Calculated properties

At the DFT-r2SCAN level, CaPd3O4 (Pm-3n, cubic) shows a volume per atom of 11.9 Å³ per atom. Experiment gives it a volume of 11.86 Å³/atom (diffraction).
According to DFT-HSE06, MgSiAsP (Cc, monoclinic) has a volume per atom of 22.1 Å³ per atom.